Calculated properties

compound & symmetry & case & functional & remark & calculated band gap [eV] & experiment \\
\hline
triclinic Li$_{3}$GaAs$_{2}$Mo$_{2}$O$_{14}$ & P$\bar{1}$ & - & LDA & - & 2.76 & - \\
zinc-blende BP & F-43m & +2.4% biaxial strain in the (001) plane, other dimensions held & PW91 & - & 1.00 & unstrained BP (F-43m): band gap = 2.1 eV \\
orthorhombic NbW$_{2}$Al$_{6}$ & C222 & - & r²SCAN & - & 0.00 & - \\
zinc-blende AlAs & F-43m & at 4 GPa & GLLB-SC & - & 2.45 & AlAs (F-43m) at ambient pressure: band gap = 2.16 eV (298 K) \\
tetragonal ordered Sn$_{0.5}$Ge$_{0.5}$Se$_{0.75}$Te$_{0.25}$ & P4/mmm & - & MS2 & - & 0.00 & - \\
monoclinic ordered Sc$_{0.5}$In$_{0.25}$Al$_{0.25}$N & Cm & - & HSE06 & - & 2.48 & - \\
HfTiSe4 & I41/amd & - & HSE06 & - & 1.54 & - \\
InGaP2 & Pmn21 & - & GW (G₀W₀@PBE) & - & 1.43 & InGaP2 (alloy, F-43m): band gap = 1.9 eV (295 K) \\
K2HgO2 & I4/mmm & -2% biaxial strain in the (110) plane & HSE06@PBE & - & 3.52 & - \\
A15 V$_{3}$Pb & - & -1.6% [111] uniaxial strain & LDA (VWN) & - & 0.00 & unstrained V3Pb (A15, Pm-3n): band gap = 0 eV (a metal, no gap) \\
CdHgTe2 & P3m1 & +1.5% biaxial strain in the (0001) plane, other dimensions held & PBE & - & 0.00 & - \\
trigonal InBN$_{2}$ & P3m1 & - & HSE06@PBE & - & 1.88 & - \\
CaZnO2 & P3m1 & -2% biaxial strain in the (0001) plane & PBE & - & 2.59 & - \\
trigonal ordered Sn$_{0.125}$Si$_{0.875}$ & P3m1 & - & GFN1-xTB (tight binding) & doubtful: so small a gap may close between the k-points & 0.05 & - \\
Ba2HfZrO6 & Fm-3m & +1% biaxial strain in the (001) plane, other dimensions held & PBEsol & - & 3.20 & - \\
trigonal Hg$_{3}$Se$_{2}$Te & P3m1 & lattice fixed to that of Cd$_{3}$Se$_{2}$Te & WC & - & 0.00 & - \\
rhombohedral ordered Sn$_{0.5}$Ge$_{0.5}$ & R$\bar{3}$m & (11$\bar{2}$0) in-plane biaxial strain of -4.5% & PBEsol & - & 0.00 & - \\
NaPSSe & R3m & - & HSE06@PBE & - & 1.24 & - \\
hexagonal ordered In$_{0.5}$Ga$_{0.5}$S & P$\bar{6}$m2 & - & HSE06@PBE & - & 1.77 & - \\
Ruddlesden-Popper Sr2ZrO4 & I4/mmm & - & HSE06@PBE & - & 5.13 & - \\
CsAgH4SO5 & Cm & - & PBE0@PBE & - & 5.17 & - \\
orthorhombic GaAlBP$_{3}$ & C222$_{1}$ & lattice fixed to that of GaAlBAs$_{3}$ & HSE06@PBE & - & 2.00 & - \\
antifluorite Na$_{2}$S & Fm$\bar{3}$m & +1.6% (001) biaxial strain, out-of-plane dimension fixed & HSE06@PBE & - & 3.25 & - \\
rhombohedral AgTaO$_{3}$ & R$\bar{3}$c & +3% [1$\bar{1}$00] uniaxial strain & LDA & - & 1.63 & - \\